Computed values

We ran r²SCAN on Rb₂CF₆ (P4̄2₁m, No. 113) and found that its theoretical band gap is 5.77 eV.
We ran HSE06 on LaCuSe₂ (P3m1, No. 156) and found that its theoretical band gap is 2.18 eV.
When YAuPb (F-43m) is calculated with HSE06, the theoretical band gap is 0.00 eV.
We ran HSE06 on ThCu₂P₂ (P3̄m1, No. 164) and found that its theoretical band gap is 0.35 eV.
We ran vdW-DF-cx on antifluorite K2PtCl6 (Fm-3m) and found that its theoretical band gap is 1.69 eV.
Measurements on BaCrO4 (Pnma) find a band gap of 2.63 eV (powder, UV-visible diffuse reflectance). We ran r2SCAN+rVV10 on BaCrO4 (I-42m) and found that its theoretical band gap is 2.80 eV.
When Rh2InTe (P4/nmm) is calculated with PBE, the theoretical band gap is 0.00 eV.
When InRhV₂O₈ (Pmma, No. 51) is calculated with r²SCAN, the theoretical band gap is 1.11 eV.
When Cd2Br3 (P-3m1) is calculated with DD-r2SCANH with spin-orbit coupling, the theoretical band gap is 3.41 eV.
We ran HSE06 on Cs₂Cd₂O₃ (P2₁/m, No. 11) and found that its theoretical band gap is 2.33 eV.
When Ca₃Sb₄O₁₃ (R3m, No. 160) is calculated with r²SCAN, the theoretical band gap is 1.54 eV.
We ran r²SCAN on Na3AgS2 (Ibam) and found that its theoretical band gap is 2.68 eV.
When Ba₂Ni₃N₂ (Cmce, No. 64) is calculated with r2SCAN+rVV10, the theoretical band gap is 0.00 eV.
Measurements on CaSnS3 (orthorhombic, Pnma) find a band gap of 1.72 eV (film). We ran HSE06 on CaSnS₃ (C2/c, No. 15) and found that its theoretical band gap is 2.41 eV.
In the lab, LiTaO3 (R3c) shows a band gap of 4.6 eV. When ferroelectric lithium tantalate is calculated with HSE06, the theoretical band gap is 5.46 eV.
When LaAcTh4 (P3m1) is calculated with r2SCAN+rVV10, the theoretical band gap is 0.00 eV.